First-principles data

Compound; Symmetry; Case; Theory; Remark; Result; experimental value
orthorhombic ordered Hg₀.₂₅Zn₀.₇₅O; Pmn2₁; -; GW (G0W0 from HSE06); -; calculated Eg 2.09 eV; -
ferroelectric orthorhombic ZrO₂; -; Sc_Zr, at the chemical potential limit most favorable to the defect; r2SCAN with HSE06 band edges; further charges may be stable; formation energy E_f of the defect with charge +1 for a Fermi level at the top of the valence band 0.61 eV; -
cubic Co₄B₆O₁₃; I4̄3m; temperature: 600 K; r2SCAN+U; -; "50% thermal conductivity accumulation frequency at 100 nm grain size 108 1/cm; 90% thermal conductivity accumulation frequency at 100 nm grain size 599 1/cm"; -
TiFeIr4Zn2; P4/mmm; 193Ir Mössbauer spectrum; r2SCAN; -; "iridium quadrupole splitting Δ -0.47 mm/s; Vzz at the Ir nucleus -3.03 ×10²¹ V/m²; EFG asymmetry parameter η at the Ir site 0.24"; -
cubic Zr₃SnO₈; P4̄3m; -; r2SCAN; -; polaron effective mass m*p (electron) 4.2 m₀; -
ZnSnO2; C2/m; -; r2SCAN + SOC; -; S (undoped, 900 K) -751 uV/K; -
double perovskite La₂CoFeO₆; P2₁/c; -; r2SCAN+U; -; total magnetic moment per atom 0.50 μ_B/atom; -
monoclinic Bi₃InSn₂Se₈; C2/m; free holes; HSE06 + SOC; -; "maximum power factor per unit relaxation time (PF/τ) at room temperature 9.1 ×10¹⁰ W/(m K² s); maximum power factor per unit relaxation time (PF/τ) at 600 K 16 ×10¹⁰ W/(m K² s)"; -
cubic LaMn₃Ga₄O₁₂; Im3̄; temperature: 300 K; r2SCAN+U; -; "phonon frequency at which cumulative κ_lat reaches 50% of the total 67 1/cm; phonon frequency at which cumulative κ_lat reaches 90% of the total 179 1/cm"; -
Ta₂C(011̄1)/SiO₂(100) (I4̄2d) stack; -; -; r2SCAN+rVV10; -; dipole-induced potential shift at the interface -0.38 eV; -
Pt2B; Fddd; -; r2SCAN; -; hyperbolic bandwidth 0.00 eV; -
rhombohedral ordered Mg₀.₂Cd₀.₈Te; R3m; -; r2SCAN+rVV10 and r2SCAN; -; polaron-renormalized hole effective mass 0.84 m₀; -
orthorhombic BaLaAuSe₂S; Cmcm; -; HSE06 + SOC; -; σ/τ at zero doping and T = 900 K 1.1e-05 ×10¹⁸ per Ω m s; -
rhombohedral La₄ZnIn₂; R3̄m; -; r2SCAN; -; Curie–Weiss θ 71 K; -
Ga7Se10; R32; electrons; r2SCAN + SOC; -; "maximum power factor per unit relaxation time (PF/τ) at room temperature 15 ×10¹⁰ W/(m K² s); maximum power factor per unit relaxation time (PF/τ) at 600 K 21 ×10¹⁰ W/(m K² s); maximum power factor per unit relaxation time (PF/τ) at 900 K 23 ×10¹⁰ W/(m K² s)"; -
CeOCl; P4/nmm; -; HSE06; -; calculated Eg (direct) 3.23 eV; band gap 3.05 eV (optical)